Calculated properties

1. rhombohedral RbSbTe₂ (R-3m): rSCAN V/N 38 Å³ per atom
2. monoclinic magnesium metavanadate (C2/m), -0.8% biaxial strain in the (010) plane: GGA-PBEsol V/N 13 Å³ per atom; vs expt.: unstrained MgV2O6 (C2/m): volume = 11.28 Å³/atom (diffraction)
3. triclinic SnPbCl₄ (P-1): GGA-PBEsol V/N 28 Å³ per atom
4. orthorhombic Cs₂AgAuTiS₄ (C222): HSE V/N 28 Å³ per atom
5. tetragonal Zr₂Al (I4/mcm): HSE V/N 21 Å³ per atom
6. tetragonal Pb₄S₂SeTe (P4mm), +1.5% uniaxial strain along [100]: PET-OMAD-S (machine-learned potential) V/N 29 Å³ per atom
7. monoclinic Zn₄TeSeCl₄ (C2/m): r2SCAN+D3(BJ) V/N 22 Å³ per atom
8. rock-salt scandium mononitride: PET-OMat-S (machine-learned potential) V/N 12 Å³ per atom; vs expt.: volume = 11.46 Å³/atom (diffraction)
9. orthorhombic Ca₂ThTe₂S₂ (Cmmm): r2SCAN+D3(BJ)-ATM V/N 31 Å³ per atom
10. rhombohedral Ca₂Pd₃Si (R-3m), -1% biaxial strain in the (11-20) plane: GGA-PBEsol V/N 18 Å³ per atom
11. triclinic GaPOS₃ (P1): MACE-MPA-0 (machine-learned potential) V/N 22 Å³ per atom
12. monoclinic MgCd₂HgTe₄ (Pm), at 6 GPa: PET-OMat-S (machine-learned potential) V/N 31 Å³ per atom
13. CsK2TlCl4 (P2/m), +1.6% biaxial strain in the (001) plane: OFR2 V/N 33 Å³ per atom
14. orthorhombic CsO₂Cl (Cmcm): PET-MAD-S 1.6 (machine-learned potential) V/N 23 Å³ per atom
15. tetragonal LaPdZnGe₂ (I-4m2): WC V/N 19 Å³ per atom
16. BaCaSn2O6 (Imm2): GGA-PBEsol V/N 13 Å³ per atom
17. Zr3CuAl3Ge2 (P-62m): GGA-PBEsol V/N 17 Å³ per atom
18. trigonal RbLiZnF₆ (P312), -0.75% uniaxial strain along [0001]: BEEF-vdW V/N 17 Å³ per atom
19. Mo2Co3Pt (P-6m2): MACE-MPA-0 (machine-learned potential) V/N 13 Å³ per atom
20. monoclinic indium disilicate (C2/m), -2.4% uniaxial strain along [010]: optB86b-vdW V/N 12 Å³ per atom; vs expt.: unstrained In2Si2O7 (C2/m): volume = 11.89 Å³/atom (300 K, diffraction)
21. Li2NaInCl6 (R3): HSE V/N 22 Å³ per atom
22. Rb3CdH5 (I4/mcm): MACE-MPA-0 (machine-learned potential) V/N 22 Å³ per atom
23. Fr2BaCl4 (I4/mmm): MS0 V/N 45 Å³ per atom
24. Hg3SeTe2 (Pmm2): GGA-PBEsol V/N 33 Å³ per atom